Q: What does PBEsol give for a thin (110)-oriented layer of MgMnRhPt (about 9 Å thick)?
A: The work function φ is 4.47 eV.

Task: estimate the MEAM (force field) result for the (100) surface of MoPd7 in I4/mmm (9.7 Å film).
Answer: surface energy σ 1.82 J/m2

Task: estimate the evGW@r2SCAN result for alpha-Bi₂Se₃.
Answer: theoretical maximum bandgap in the neighbourhood of the Fermi energy 0.723 eV and theoretical HOMO-LUMO energy gap ΔE_HL 0.723 eV
When it is measured, the band gap is 0.3 eV (quintuple-layer structure, ARPES).

Task: estimate the r2SCAN result for Sn substituting for Mg (next to 3 Mg, 3 Pd and 1 Zn) in Mg6Pd2Zn in P-3m1 (1 in 24).
Answer: substitutional energy -0.06 eV

Task: estimate the AM05 result for ordered LiGaSe₀.₅Te₁.₅ in C2, No. 5.
Answer: orientationally averaged effective hole mass (harmonic average) 0.361 m₀

Task: estimate the HSE06 result for a neutral La-site vacancy in La₂AgCu₃As₄ in P4̄m2, No. 115 (30-atom cell).
Answer: D(E) averaged from about 0.4 eV below to about 0.4 eV above E_F 0.207 states/eV per atom

Q: What does PBEsol give for the (1 0 0) surface plane of BaIr₂As₂ in I4/mmm, No. 139 (4.0 Å film)?
A: The work function φ is 4.41 eV.

Task: estimate the PBEsol result for VW₈ in I4/mmm, No. 139.
Answer: lowest zone-center optical phonon frequency (negative if imaginary) 123.8 cm^-1

Task: estimate the Stillinger-Weber (force field) result for ordered Cd₀.₄Zn₀.₆S₀.₄Se₀.₆ in R3m, No. 160.
Answer: C44 31.42 GPa, isotropic Poisson ratio (VRH) 0.282, isotropic aggregate V_P 4.706 km/s, S-wave velocity of the polycrystalline material 2.593 km/s and elastic Debye temperature θ_D 300.3 K

Task: estimate the HSE06 result for Ti₂Co₂Cu in P4/mbm, No. 127.
Answer: D(E) averaged from about 0.2 eV below to about 0.2 eV above E_F 0.483 states/eV per atom

Q: What does HSE06 give for Y₃PdIn₂Al₃ in P6̄2m, No. 189?
A: The theoretical E_gap is 0.00 eV.

Task: estimate the PBEsol result for Ba₃As₂O₂Se₆ in P3̄m1, No. 164.
Answer: ΔE_f -1.28 eV per atom